DFT results

formula & symmetry & system & theory & remark & result & experiment \\
\hline
Mg2Ge3O8 & P63mc & - & SevenNet-l3i5 (machine-learned potential) & - & C44 49.86 GPa; Hill-averaged Poisson ratio 0.296; polycrystalline longitudinal sound velocity 7.107 km s⁻¹; transverse wave speed c$_{T}$ in a polycrystalline solid 3.826 km s⁻¹; θ$_{D}$^el 577.3 K & - \\
Tl$_{2}$InGaSe$_{4}$ & I$\bar{4}$2m & [001] axis strained uniaxially by +4.5% & HSE06@PBE & - & calculated E$_{g}$^dir 1.326 eV & - \\
Na3V3CrO8 & C2/m & - & PBE+U & - & a-axis lattice constant 10.49 Å; length of lattice vector b 5.960 Å; c-axis length 6.529 Å; conventional unit-cell parameter β 122.4 ° & - \\
NbFe$_{6}$Ge$_{6}$ & P6/mmm & ferromagnetic & r2SCAN+rVV10 & - & calculated band-gap energy 0.00 eV & - \\
ordered Sn$_{0.25}$Si$_{0.75}$ & P3m1 & -1.6% biaxial strain parallel to (0001) & revPBE & - & cell volume per atom 23.6 Å3/atom & - \\
LiH$_{2}$N & P4$_{2}$/ncm & - & PBE+D3(BJ) & - & cell volume per atom 7.0 Å3/atom & LiH2N (I-4): volume 8.15 Å³/atom (diffraction) \\
rhombohedral Cd2AsBr & No. 160 & - & SevenNet-l3i5+D3(BJ) (machine-learned potential) & without LO-TO splitting & ω$_{max}$(Γ) 207 cm⁻¹ & - \\
ScCuTe$_{2}$ & P3m1 & - & PBE+U & - & effective mass of electrons 0.66 m₀ & - \\
ordered Mg$_{0.75}$Cd$_{0.25}$F$_{2}$ & Cmmm & [100] axis strained uniaxially by +3% & PET-OMAD-S (machine-learned potential) & - & elastic strain energy 4.933 meV per atom; longitudinal stress in uniaxial tension (+) or compression (−) 4.304 GPa & - \\
Al$_{4}$PAs$_{2}$Sb & Pm & - & DFT (PBE) & without LO-TO splitting & ω$_{max}$(Γ) 389 cm⁻¹ & - \\
hexagonal barium titanium sulfide & P6$_{3}$/mmc & [1$\bar{1}$00] axis strained uniaxially by -1% & DFT (PBE) & - & avg. transverse strain ε$_{T}$ 0.245 % & - \\
AuAg$_{2}$CuIn & R3m & at 2 GPa & DFT (r2SCAN) & - & calculated band-gap energy 0.00 eV & - \\
Na$_{3}$AsSe$_{4}$ & I$\bar{4}$3m & - & PET-OMAD-S (machine-learned potential) & - & cell volume per atom 24.2 Å3/atom & - \\
In$_{2}$GaAlN$_{4}$ & P3m1 & P3m1 ordering, 40% unlike pairs & PET-OMAD-S (machine-learned potential) & - & cell volume per atom 13.2 Å3/atom & - \\
PbGe$_{3}$Se$_{4}$ & Pm & +3% biaxial strain parallel to (001) & GW (G0W0@PBE) & - & calculated E$_{g}$^dir 1.339 eV & - \\
CdZnH$_{2}$F$_{2}$ & Cmmm & - & DFT (PBEsol) & - & effective mass of electrons 0.33 m₀ & - \\